Simulation summary

| Crystal | Symmetry | Case | Functional | Result | measured |
|---|---|---|---|---|---|
| rhombohedral intermetallic Hf2NbMo3 | R-3m, rhombohedral | - | BLYP | density of states within about 0.4 eV of the Fermi energy 0.742 states/eV per atom | - |
| Cr3Si-type PtMo3 | - | - | SOGGA | density of states within about 0.4 eV of the Fermi energy 0.945 states/eV per atom | - |
| Ca2GdO3 | C2/m | Ta substituting for Ca, 1 in 8 | HSE06 | density of states within about 0.4 eV of the Fermi energy 0.076 states/eV per atom; degree of spin polarisation around EF 14.78 %; cell spin magnetic moment 0.996 Bohr magnetons; maximum local spin moment 7.111 Bohr magnetons | - |
| orthorhombic Al3Au2IrZrHf2 | Amm2, orthorhombic | neutral zirconium vacancy defect, 36-atom host supercell | HSE06 | density of states within about 0.4 eV of the Fermi energy 0.423 states/eV per atom | - |
| monoclinic ordered InTe0.4Se0.2S0.4 | C2/m, monoclinic | neutral selenium-on-tellurium antisite, 30-atom host supercell | BEEF-vdW | density of states within about 0.4 eV of the Fermi energy 0.388 states/eV per atom | - |
| rock-salt VN | Fm-3m | - | PBEsol | density of states within about 0.4 eV of the Fermi energy 0.837 states/eV per atom; shear modulus (VRH average) 179.2 GPa; VRH-averaged elastic modulus E 458.3 GPa; elastic stiffness constant C11 701.9 GPa; elastic stiffness constant C12 167.1 GPa; elastic stiffness constant C44 136.4 GPa | shear modulus 142 GPa (NaCl type), Young's modulus 380 GPa (cubic, 298 K); VN (Fm-3m): C11 533 GPa (film, line-focus acoustic microscopy), C12 135 GPa (film, line-focus acoustic microscopy), C44 133 GPa (film, line-focus acoustic microscopy) |
| L12 Pt3Ag | Pm-3m | Pb substituting for Ag, 25% Pb | HSE06 | density of states within about 0.4 eV of the Fermi energy 0.671 states/eV per atom | - |
| hexagonal ordered Zr3Ga0.5Al0.5 | P-6m2, hexagonal | neutral zirconium vacancy defect (site 2 of 2), 24-atom host supercell | r2SCAN | density of states within about 0.4 eV of the Fermi energy 0.888 states/eV per atom | - |
| rhombohedral titanium gallium carbide (Ti2GaC) | R-3m, rhombohedral | neutral gallium vacancy defect, 64-atom host supercell | PBEsol | density of states within about 0.4 eV of the Fermi energy 0.437 states/eV per atom | - |
| tetragonal intermetallic Ta2Sn | I4/mmm, tetragonal | tantalum-site lead, substitution level 1/18 | r2SCAN | density of states within about 0.4 eV of the Fermi energy 0.484 states/eV per atom | - |
| cubic intermetallic ZrNbV4 | F-43m, cubic | - | r2SCAN | density of states within about 0.4 eV of the Fermi energy 1.577 states/eV per atom | - |
| rhombohedral intermetallic LaAuGa2 | R-3m, rhombohedral | neutral lanthanum-on-gold antisite, 32-atom host supercell | PBEsol | density of states within about 0.4 eV of the Fermi energy 0.469 states/eV per atom | - |